First-principles data

In₃As₂Sb in I4̄m2, tetragonal
functional: PW91
formation enthalpy: -0.20 eV atom⁻¹

ReSTe in P6̄m2, hexagonal
functional: LAK
remark: doubtful: it includes the strain energy of another functional's geometry
formation enthalpy: 0.04 eV atom⁻¹

Ti₂Ru₄NiAl₃ in P4mm, tetragonal
functional: LAK
remark: doubtful: it includes the strain energy of another functional's geometry
formation enthalpy: -0.78 eV atom⁻¹

BiGaS₃, sheet
functional: PBE+D3(BJ)
remark: doubtful: it includes the strain energy of another functional's geometry
formation enthalpy: -0.44 eV atom⁻¹

TaSiC₂ in P4̄m2, tetragonal
functional: RPBE
formation enthalpy: 0.17 eV atom⁻¹

Ca₂Pd₃Ge in R3̄m, rhombohedral
functional: DFT-PBE
formation enthalpy: -0.78 eV atom⁻¹

Rh₂AuAg in P2/m, monoclinic
functional: MACE-MPA-0 (machine-learned potential)
formation enthalpy: 0.20 eV atom⁻¹

PtNi₃ in Cmmm, orthorhombic
functional: WC
remark: doubtful: it includes the strain energy of another functional's geometry
formation enthalpy: -0.03 eV atom⁻¹

C₅Si₇ in Cm, monoclinic
functional: DFT-PBEsol
formation enthalpy: 0.31 eV atom⁻¹

TiTaNb₂N₄ in P3m1, trigonal
functional: DFT-r2SCAN
formation enthalpy: -1.44 eV atom⁻¹

NbCl5 in P21/c
functional: PBE+D3(BJ)
formation enthalpy: -1.33 eV atom⁻¹
measured: NbCl5 (C2/m): formation enthalpy -797.7 kJ/mol (at 298 K)

TiNbGeSi₃ in C2, monoclinic
functional: DFT-PBE
remark: doubtful: it includes the strain energy of another functional's geometry
formation enthalpy: -0.49 eV atom⁻¹

CsLiPb₂Cl₆ in P4/mmm, tetragonal
functional: DFT-PBEsol
remark: doubtful: it includes the strain energy of another functional's geometry
formation enthalpy: -1.31 eV atom⁻¹

shandite-type Rh₃Pb₂Se₂
functional: DFT-PBE
remark: doubtful: it includes the strain energy of another functional's geometry
formation enthalpy: -0.25 eV atom⁻¹

HfSiC₂ in Cm, monoclinic
functional: DFT (LDA)
formation enthalpy: -0.28 eV atom⁻¹

BaSrMn₂O₆ in P6̄m2, hexagonal
functional: DFT-PBE
remark: doubtful: it includes the strain energy of another functional's geometry
formation enthalpy: -2.46 eV atom⁻¹

WPtS4 in R3m
functional: PBE+D3(BJ)
formation enthalpy: -0.35 eV atom⁻¹

LiAg₃ in Cmmm, orthorhombic
functional: DFT (LDA)
formation enthalpy: -0.13 eV atom⁻¹

CrTaC₂ in R3̄m, rhombohedral
functional: SevenNet-0 (machine-learned potential)
formation enthalpy: -0.22 eV atom⁻¹

ScZnInO₄ in R3m, rhombohedral
functional: MACE-MPA-0 (machine-learned potential)
formation enthalpy: -2.26 eV atom⁻¹

NbNiSi in F4̄3m, cubic
functional: DFT-PBE
formation enthalpy: -0.39 eV atom⁻¹

Al₂PAs in R3m, rhombohedral
functional: DFT-PBE
formation enthalpy: -0.55 eV atom⁻¹

MgSnSSe in R3m, rhombohedral
functional: PET-OMAD-S (machine-learned potential)
formation enthalpy: -0.86 eV atom⁻¹

TaNbN₂ in P6̄, hexagonal
functional: DFT-PBE
remark: doubtful: it includes the strain energy of another functional's geometry
formation enthalpy: -1.36 eV atom⁻¹